DFT results

formula; symmetry; system; functional; theoretical electronic band gap [eV]; observed
NiAs-type MoN; No. 194; +6.75% shear strain between [11-20] and [0001]; PBE; 0.00; unstrained MoN (P63mc): band gap = 0 eV (a metal, no gap)